First-principles data

crystal; symmetry; system; theory; remark; volume per atom [Å³ per atom]; experiment
Hf4Ti2SiGeO16; P-4m2, No. 115; -; PET-OMat-S (machine-learned potential); -; 11.9; -
rock-salt calcium sulfide; -; -; PBE+D3(BJ); -; 22.4; volume = 23.03 Å³/atom (diffraction)
MgC6; P6/mmm, No. 191; -; PET-OMat-S (machine-learned potential); -; 17.6; -
NiCo2S4; Fd-3m; -3% uniaxial strain along [001]; PET-OMat-S (machine-learned potential); -; 14.4; -
PbS; P63/mmc; started as NiAs type; DFT (LDA); -; 25.2; PbS (Fm-3m): volume = 25.86 Å³/atom (120 K, diffraction)
BaSr2Ti2SnO9; P3m1, No. 156; +3% biaxial strain parallel to (11-20); DFT-PBE; -; 13.6; -
aluminum phosphide; P63/mmc, No. 194; -; PET-MAD-S 1.6 (machine-learned potential); -; 19.5; -
lead scandium niobate; P4/mmm, No. 123; -; SevenNet-0+D3(BJ) (machine-learned potential); -; 13.7; -
BiSb3SeTe5; R3m, No. 160; ε_[001] = +1.5%, uniaxial; PET-MAD-S 1.6+D3(BJ) (machine-learned potential); -; 32.6; -
CuSn3O4; P4mm, No. 99; +0.5% biaxial strain parallel to (001); rev-vdW-DF2; -; 16.8; -
Si2GeO6; C222; +1% biaxial strain in the (001) plane; SevenNet-0+D3(BJ) (machine-learned potential); -; 14.8; -
TaTi3Si4; Pmmm, No. 47; -; DFT-PBEsol; -; 14.5; -
Sc2GeSb2Se7; P-3m1, No. 164; +0.75% biaxial strain parallel to (0001); rev-vdW-DF2; -; 25.5; -
TiRuIrAl; P4mm, No. 99; ε_[110] = +2%, uniaxial; PET-OMat-S (machine-learned potential); -; 14.4; -
PdAuAgBi; R-3m, No. 166; -; DFT-PBE; -; 19.8; -
CdHgTe2; R3m; +1.5% uniaxial strain along [0001]; Stillinger-Weber (force field); -; 34.1; -
Ga3P2As; Imm2, No. 44; -; DFT-r2SCAN; -; 21.0; -
KHAs2O6; P21/c, No. 14; +1.2% biaxial strain parallel to (100); DFT-PBE; -; 14.4; unstrained KHAs2O6 (P21/c): volume = 13.29 Å³/atom (293 K, diffraction)
Zn2Te3O8; C2/c; +3% biaxial strain in the (001) plane; DFT-PBEsol; -; 15.1; unstrained Zn2Te3O8 (C2/c): volume = 14.82 Å³/atom (diffraction)
NbMoCN; R3m; -; PET-OMat-S (machine-learned potential); -; 10.9; -
AuFeOTe; Cmme; -2.25% biaxial strain in the (001) plane; DFT-PBE; -; 18.7; -
Fe4Co3Pd; Cmmm, No. 65; -; MACE-MPA-0 (machine-learned potential); -; 12.3; -
BaSrTi2O6; I4mm; +2% uniaxial strain along [100]; rigid-ion Morse (force field); doubtful; 12.6; -
RhCo; P-3m1, No. 164; ε_[11-20] = +1%, uniaxial; DFT-PBE; -; 12.8; -
CoNi3Sn4; R3, No. 146; -; BLYP; -; 17.8; -
InGaSe2; P4/mmm, No. 123; -; DFT-PBEsol; -; 22.4; -
TaVO5; I4mm; -; DFT-PBEsol; -; 17.0; TaVO5 (Pnma): volume = 16.19 Å³/atom (diffraction)
In2Ga6Se5S3; P3m1; +1.6% uniaxial strain along [11-20]; PBE+D3(BJ); -; 24.7; -
Mo3VSe4Te4; Cm; +0.5% uniaxial strain along [100]; r2SCAN+rVV10; -; 23.2; -
In3GaTe2Se2; P3m1, No. 156; +1% biaxial strain parallel to (0001); PET-OMAD-S+D3(BJ) (machine-learned potential); -; 29.2; -
TaWTe8; P422, No. 89; ε_[001] = -1%, uniaxial; SevenNet-0 (machine-learned potential); doubtful: it relaxed to a cell whose proportions differ from the given one's by over 8%; 30.2; -
Ta5TiN3; Cm; -; DFT-r2SCAN; -; 13.1; -